Computed values

BiCoTa3 in No. 11
functional: DFT-PBEsol
mean atomic volume: 18.2 Å³ per atom

ordered Hf0.25Zr0.75N in No. 12, uniaxially strained by -1.5% along [100]
functional: SevenNet-l3i5 (machine-learned potential)
mean atomic volume: 12.1 Å³ per atom

YP (yttrium(III) phosphide) in No. 225
functional: DFT (LDA)
mean atomic volume: 21.5 Å³ per atom
expt.: volume = 22.69 Å³/atom (diffraction)

MgPbSe2 in No. 122
functional: PET-OMAD-S (machine-learned potential)
mean atomic volume: 31.9 Å³ per atom

ordered Mg0.4Cd0.6Se in No. 119
functional: mBEEF
mean atomic volume: 28.0 Å³ per atom

4H-gallium monoselenide
functional: CHGNet 0.3.0+D3(BJ) (machine-learned potential)
mean atomic volume: 23.8 Å³ per atom
expt.: volume = 24.41 Å³/atom (diffraction)

ordered Cd0.125Hg0.375Mg0.5S0.25Se0.75 in No. 8, uniaxially strained by -2% along [010]
functional: DFT-PBEsol
mean atomic volume: 26.4 Å³ per atom

Cs3KO6Rb2 in No. 44, (001)-plane biaxial strain: +2.4%
functional: SevenNet-l3i5 (machine-learned potential)
mean atomic volume: 26.3 Å³ per atom

ZrTiPd2 in P4/mmm, -1% biaxial strain in the (001) plane
functional: LAK
mean atomic volume: 17.7 Å³ per atom

HfRuTa6 in No. 65
functional: DFT-PBEsol
mean atomic volume: 17.4 Å³ per atom

NiSi2 in Fm-3m, +0.75% biaxial strain in the (001) plane
functional: WC
mean atomic volume: 13.3 Å³ per atom
expt.: unstrained NiSi2 (Fm-3m): volume = 13.17 Å³/atom (diffraction)

Mg7S2Se2Te3 in No. 160, (11-20)-plane biaxial strain: -1.5%
functional: DFT-HSE06
mean atomic volume: 27.7 Å³ per atom

IrIn2 in Fddd, +1.5% biaxial strain in the (001) plane
functional: DFT-r2SCAN
mean atomic volume: 20.3 Å³ per atom

ScCoTiSi2 in C2/m, +1% biaxial strain in the (100) plane
functional: DFT-r2SCAN
mean atomic volume: 15.0 Å³ per atom

GdYP2 in R-3m, +2.4% biaxial strain in the (0001) plane
functional: PET-OMat-S (machine-learned potential)
mean atomic volume: 23.9 Å³ per atom

BeMg3N2O in No. 123
functional: TM
mean atomic volume: 10.2 Å³ per atom

BrCs2F6Fe in No. 139, uniaxially strained by -1.2% along [110]
functional: MACE-MPA-0 (machine-learned potential)
mean atomic volume: 20.5 Å³ per atom

HfZrPtS3Se3 in Cm
functional: PET-OMAD-S+D3(BJ) (machine-learned potential)
mean atomic volume: 20.0 Å³ per atom

As2BaIn4 in No. 12
functional: DFT-r2SCAN
mean atomic volume: 28.6 Å³ per atom

NaHfPO5 in C2/c
functional: SevenNet-0+D3(BJ) (machine-learned potential)
mean atomic volume: 12.6 Å³ per atom

CaLaNi8Sr2 in No. 160, external pressure of 12 GPa
functional: DFT-r2SCAN
mean atomic volume: 14.5 Å³ per atom

TaTe2 in R3m, at 6 GPa
functional: vdW-DF3-opt2
mean atomic volume: 24.1 Å³ per atom
expt.: TaTe2 (C2/m) at ambient pressure: volume = 26.32 Å³/atom (diffraction)

C8Cr3Hf2Ta3 in No. 10
functional: PET-OMat-S (machine-learned potential)
mean atomic volume: 10.7 Å³ per atom

Ir8Ni in I4/mmm, +1.5% uniaxial strain along [100]
functional: DFT-PBEsol
mean atomic volume: 13.8 Å³ per atom

Al4CeGe2Ir in No. 123
functional: DFT-PBEsol
mean atomic volume: 18.1 Å³ per atom

CePtPO in P4/nmm, at 8 GPa
functional: SevenNet-0 (machine-learned potential)
mean atomic volume: 15.8 Å³ per atom

CGeSi2 in No. 8
functional: DFT-r2SCAN
mean atomic volume: 15.1 Å³ per atom

HfW2Si2C5 in R3m
functional: PET-OMAD-S (machine-learned potential)
mean atomic volume: 12.3 Å³ per atom

Ca6HfS8 in No. 225, uniaxially strained by -1.5% along [111]
functional: MACE-MPA-0 (machine-learned potential)
mean atomic volume: 24.3 Å³ per atom

Cu2Mg3P4Zn2 in No. 164
functional: PET-OMat-S (machine-learned potential)
mean atomic volume: 16.6 Å³ per atom

CdTiWO6 in P-31c
functional: PET-MAD-S 1.6 (machine-learned potential)
mean atomic volume: 12.1 Å³ per atom

TiHfCN in R3m
functional: DFT-PBEsol
mean atomic volume: 10.7 Å³ per atom